formula & symmetry & case & functional & remark & result & measured \\
\hline
ZrSnS2Se2 & P2/m & 2D sheet, 1 layer & r²SCAN+rVV10 & - & IP 6.48 eV & - \\
Nb2CN(100) & Imm2 & 7.5 Å film & PBE & - & specific surface energy 2.67 J/m^2 & - \\
GaAlAs2(11-20) & P3m1 & 4.0 Å film & r2SCAN & - & IP 5.86 eV & - \\
W2Mo2Se7Te & P3m1 & neutral W vacancy (site 2 of 2), 36-atom cell & rev-vdW-DF2 & - & calculated gap between the highest occupied and lowest unoccupied levels 0.000 eV & - \\
bridgmanite (MgSiO3) & Pnma & (001) surface, 7.1 Å film & HSE06@PBE & - & calculated E_g 5.29 eV & bulk MgSiO3 (enstatite, Pbca): band gap = 8.8 eV (300 K, normal-incidence specular reflectance) \\
Sn3Si5 & I-42m & - & PET-OMAD-S (machine-learned potential) & doubtful: the cell and its end members may not have kept one structure & enthalpy of mixing ΔH_mix with respect to pure I41/amd tin and I41/amd silicon 177.5 meV per atom & - \\
cubic strontium titanate & Pm-3m & Na_Sr center, 1 in 8 & PBE & - & unit-cell edge length a 3.933 Å; ⟨d_NN⟩ (dopant site, 12-fold coordination) 2.812 Å; ΔV_atom/V_atom -0.381 % & - \\
ε-Cu3Sn & Pmmn & - & LDA & - & electronic DOS in a window of about ±0.2 eV centered on the Fermi energy 0.260 states/eV per atom & - \\
Ir2PtCu2Al3 & Cmm2 & Fe substituting for Pt, 1 in 4 & MACE-MPA-0 (machine-learned potential) & - & energy of substitution 0.65 eV & - \\
beta-Sn3N4 & P63/m & - & HSE06@PBE & - & calculated largest E_g near the Fermi energy 1.313 eV; calculated gap between the highest occupied and lowest unoccupied levels 1.313 eV & Sn3N4 (γ, spinel, Fd-3m): band gap = 1.55 eV \\
CsRb3Cl4 & Im-3m & - & PBEsol & - & effective mass of electrons 0.36 mₑ & - \\
TaWGeSi3(010) & Amm2 & 9.2 Å film & optB86b-vdW & - & vacuum work function 4.49 eV & - \\
TaNb3O8 & Cmmm & - & r2SCAN & - & unit-cell edge length a 6.871 Å; cell length b 6.974 Å; unit-cell parameter c 5.920 Å & - \\
M-yttrium tantalate & C2/c & Mg_Y center, 1 in 4 & PBEsol & - & calculated largest E_g near the Fermi energy 3.918 eV; calculated gap between the highest occupied and lowest unoccupied levels 0.000 eV & undoped YTaO4 (C2/c): optical gap = 5.0 eV (single crystal, absorption edge from Tauc plots of polarized transmittance) \\
manganese aluminum boride MAB phase & Cmmm & - & PBEsol & - & electronic DOS in a window of about ±0.4 eV centered on the Fermi energy 0.579 states/eV per atom; spin polarization near E_F 16.25 %; largest local magnetic moment (spin contribution) 0.346 μ_B & ordered moment = 0.71 μB (for Mn, 1.6 K, neutron powder diffraction) \\
RuPt & R-3m & Ag_Ru center, under +1% of biaxial strain in the (0001) plane ({111} on the underlying cubic axes), 1 in 16 & r2SCAN & doubtful: it includes the strain energy of another functional's geometry & energy of substitution 0.34 eV & - \\
Ti2SnGeO8 & Immm & - & PBE0 & - & calculated minimum vertical band gap 3.976 eV & - \\
Ge4SSe7 & C2 & neutral S_Se center (site 3 of 4), 36-atom cell, from the pure elements & PBE & - & E_form -0.08 eV & - \\
AgCuSn(001) & I4/mmm & 12.8 Å film & LDA & doubtful & electronic DOS in a window of about ±0.2 eV centered on the Fermi energy 0.346 states/eV per atom & - \\
MgS2 & R-3m & - & r2SCAN & - & calculated minimum vertical band gap 1.431 eV & - \\
Hf2ZrC2N & P3m1 & Sn substituting for Hf (next to 6 C), under +2.4% of biaxial strain in the (0001) plane, 12.5% Sn & PBE & - & electronic DOS in a window of about ±0.4 eV centered on the Fermi energy 0.195 states/eV per atom & - \\
Ta2Si & - & (101) film, about 10 Å thick, with Pb for the outermost Si & PBEsol & - & electronic DOS in a window of about ±0.2 eV centered on the Fermi energy 0.748 states/eV per atom & - \\
titanium monosilicide(010) & Cmmm & 12.6 Å film & PET-OMat-S (machine-learned potential) & - & specific surface energy 1.03 J/m^2 & - \\
CdCl2-type nickel chloride & - & 2D sheet, 2 layers & LDA & - & cleavage energy E_cl 0.15 J/m^2 & - \\
antimony nitride & - & 2D sheet & SCAN & - & calculated E_g 2.02 eV & - \\
Ge3Si5 & Amm2 & neutral Si vacancy (next to 4 Ge), 32-atom cell, Ge-rich & PET-MAD-S 1.6 (machine-learned potential) & - & E_form 3.01 eV & - \\
antifluorite sodium selenide(110) & - & 14.5 Å film & PBEsol & doubtful: it includes the strain energy of another functional's geometry & specific surface energy 0.37 J/m^2 & - \\
Mn2SbBi(11-20) & P-6m2 & 4.2 Å film & WC & doubtful: it includes the strain energy of another functional's geometry & specific surface energy 0.89 J/m^2 & - \\
FeCo2Si6(10-10) & P-3m1 & 9.8 Å film & PBE & doubtful & vacuum work function 4.60 eV & - \\
Hf3TiC4 & R-3m & - & LDA & - & unit-cell edge length a 3.191 Å; unit-cell parameter c 31.14 Å & - \\
PbSnSTe & R3m & - & PBE & - & unit-cell edge length a 4.388 Å; unit-cell parameter c 21.63 Å; calculated density 6.707 g/cm^3; average nearest-neighbor distance ⟨d_NN⟩ 3.018 Å; smallest interatomic separation 2.953 Å & - \\
HfWO4 & Cmmm & In_W center, 1 in 4 & r2SCAN & - & electronic DOS in a window of about ±0.4 eV centered on the Fermi energy 0.459 states/eV per atom & - \\